Q: What does PBEsol give for ordered W0.5Mo0.5 [Cmme, No. 67] (remark: without LO-TO splitting)?
A: The highest optical phonon frequency at Γ is 257 cm-1.

Q: What does MACE-MPA-0 (machine-learned potential) give for ZrMoN2 [P-3m1, No. 164]?
A: The arithmetic mean of the Voigt and Reuss shear moduli is 110.0 GPa, the E_VRH is 291.1 GPa, the elastic modulus C11 is 376.1 GPa, the elastic modulus C12 is 178.9 GPa, the elastic modulus C13 is 224.6 GPa and the elastic modulus C33 is 501.1 GPa.

Q: What does PBEsol give for InGa2N3 [Cm]?
A: The shortest N–X distance (X in the first shell) is 1.903 Å and the longest N–neighbour distance in the first coordination sphere is 2.153 Å.

Q: What does PBEsol give for MoFe2B4 [Immm] (+1.5% uniaxial strain along [001], other dimensions held)?
A: The DOS near EF (about ±0.2 eV) is 0.544 states/eV per atom, the spin polarization P close to the Fermi level is -62.89 %, the largest atomic spin magnetic moment is 0.744 μ_B, the strain energy Es is 3.315 meV per atom and the uniaxial stress (+ tensile, − compressive) is 8.675 GPa.

Task: estimate the optB88-vdW result for Ge2SiN4 [Cc, No. 9] (remark: doubtful).
Answer: orientationally averaged effective hole mass (harmonic average) 1.344 m₀

Task: estimate the LDA result for YSc2Al3N6 [C2/m, No. 12] (-1% isotropic strain within the (001) plane).
Answer: orientationally averaged effective hole mass (harmonic average) 0.458 m₀

Q: What does PBE give for NbC [P6_3/mmc, No. 194] (lattice parameters set to NbN values)?
A: The DOS near EF (about ±0.2 eV) is 0.231 states/eV per atom.

Q: What does vdW-DF-cx give for TiTaCoAl3 [Amm2, No. 38] (+2.25% biaxial strain in (010), no Poisson relaxation)?
A: The DOS near EF (about ±0.2 eV) is 0.490 states/eV per atom, the strain energy Es is 14.10 meV per atom and the average in-plane stress (σxx + σyy)/2 (tensile > 0) is 6.404 GPa.

Q: What does SevenNet-l3i5+D3(BJ) (machine-learned potential) give for BiInSe2Te [R3m, No. 160] (remark: without LO-TO splitting)?
A: The highest optical phonon frequency at Γ is 170 cm-1.

Task: estimate the PBE result for Mg2Zn2S3Se [Amm2, No. 38] (+2% isotropic strain within the (100) plane).
Answer: longest S–neighbour distance in the first coordination sphere 2.514 Å and relative change in the (100) interplanar spacing -1.417 %

Task: estimate the r2SCAN result for Li3OCl [Pm-3m, No. 221] (+1.5% isotropic strain within the (111) plane).
Answer: strain energy Es 2.025 meV per atom and average in-plane stress (σxx + σyy)/2 (tensile > 0) 1.930 GPa

Q: What does LDA give for hexagonal LiO (-0.75% isotropic strain within the (0001) plane)?
A: The direction-averaged optical dielectric constant is 3.213, the long-wavelength refractive index n∞ averaged over polarisation directions is 1.792 and the ne − no is 0.339.

Q: What does LAK give for GeC [P6_3/mmc, No. 194]?
A: The DOS near EF (about ±0.2 eV) is 0.210 states/eV per atom and the average vF is 6.827 10⁵ m/s.

Q: What does AM05 give for SrAl2TiO6 [R32, No. 155]?
A: The calculated energy band gap is 1.92 eV.

Task: estimate the PBEsol result for Ba2InSbSe5 [Cmc2_1, No. 36].
Answer: cell parameter a 4.283 Å, lattice parameter b 18.90 Å, lattice parameter c 13.00 Å, ρ_calc 5.718 g/cm^3, average nearest-neighbor distance 2.774 Å and shortest In–X distance (X in the first shell) 2.556 Å
Experimentally, it has a = 4.305, b = 18.968, c = 13.034 Å (153 K, diffraction, on the paper's own axes). Experimentally, Ba2InSbSe5 (orthorhombic) has a density of 5.65 g/cm³ (153 K, calculated from X-ray cell).

Task: estimate the PBEsol result for an ultrathin sheet of TaS2.
Answer: work function Φ 5.97 eV

Q: What does PBEsol give for PdNiGeSi [Pm]?
A: The E_form is -0.51 eV/atom.

Q: What does PET-OMat-S (machine-learned potential) give for Nb5Mn5Si6 [P31m, No. 157]?
A: The E_form is -0.42 eV/atom.

Q: What does PBE give for BaSrHfSnO6 [P4_2/m, No. 84]?
A: The cell volume per atom is 14.3 Å^3/atom.

Q: What does MACE-MPA-0 (machine-learned potential) give for KScNb2O6 [I-42m]?
A: The cell volume per atom is 12.5 Å^3/atom.

Q: What does PET-OMat-S (machine-learned potential) give for Fe2HfO4 [Fd-3m]?
A: The arithmetic mean of the Voigt and Reuss shear moduli is 35.43 GPa, the E_VRH is 97.95 GPa, the elastic modulus C11 is 174.3 GPa, the elastic modulus C12 is 120.6 GPa and the elastic modulus C44 is 42.68 GPa.

Task: estimate the r2SCAN result for SnSi5 [P3m1, No. 156].
Answer: calculated direct gap Eg,dir 0.695 eV

Q: What does PBE give for hexagonal WC (lattice parameters set to WN values) (remark: without LO-TO splitting)?
A: The highest optical phonon frequency at Γ is 607 cm-1.

Q: What does PBEsol give for ordered Sn0.75Ge0.25O2 [Cmmm, No. 65] (uniaxially strained by -1% along [010])?
A: The cell parameter a is 6.604 Å, the lattice parameter b is 6.573 Å, the lattice parameter c is 6.300 Å, the ρ_calc is 6.761 g/cm^3, the average nearest-neighbor distance is 1.971 Å and the shortest Sn–X distance (X in the first shell) is 2.030 Å.

Task: estimate the PBEsol result for ordered Hf0.25Ti0.75O2 [Immm, No. 71] (remark: doubtful).
Answer: average electron effective mass 0.98 m₀

Task: estimate the PBE result for Mn3NiN [P4/mmm, No. 123].
Answer: DOS near EF (about ±0.2 eV) 0.831 states/eV per atom, spin polarization P close to the Fermi level 57.25 % and largest atomic spin magnetic moment 3.014 μ_B

Task: estimate the PET-OMat-S (machine-learned potential) result for GaAl2P2As [Imm2, No. 44].
Answer: arithmetic mean of the Voigt and Reuss shear moduli 44.56 GPa, E_VRH 111.4 GPa, VRH Poisson's ratio 0.250, Vickers hardness predicted by an empirical model 6.729 GPa, longitudinal sound speed in the polycrystalline material 6.350 km s⁻¹ and polycrystalline shear wave velocity 3.664 km s⁻¹

Q: What does PBE give for NdNi4Tl2In2 [P6_3/mmc, No. 194]?
A: The cell volume per atom is 19.0 Å^3/atom.

Q: What does PET-OMat-S (machine-learned potential) give for HfW2TiO8 [P2/m, No. 10] (-1.2% isotropic strain within the (001) plane) (remark: doubtful: it relaxed to a cell whose proportions differ from the given one's by over 8%)?
A: The strain energy Es is 2.855 meV per atom and the average in-plane stress (σxx + σyy)/2 (tensile > 0) is -3.177 GPa.

Q: What does GLLB-SC give for Al2O3 [R3m, No. 160] (uniaxially strained by +1.2% along [0001])?
A: The orientationally averaged effective hole mass (harmonic average) is 0.930 m₀.

Task: estimate the PBE result for ScFeGe [P-62m] (+1% biaxial strain in the (10-10) plane, other dimensions held).
Answer: average nearest-neighbor distance 2.598 Å, shortest Ge–X distance (X in the first shell) 2.478 Å and longest Ge–neighbour distance in the first coordination sphere 2.795 Å

Q: What does PBEsol give for NbSiCSn [Cm, No. 8] (under an applied pressure of 0.5 GPa)?
A: The DOS near EF (about ±0.4 eV) is 0.453 states/eV per atom.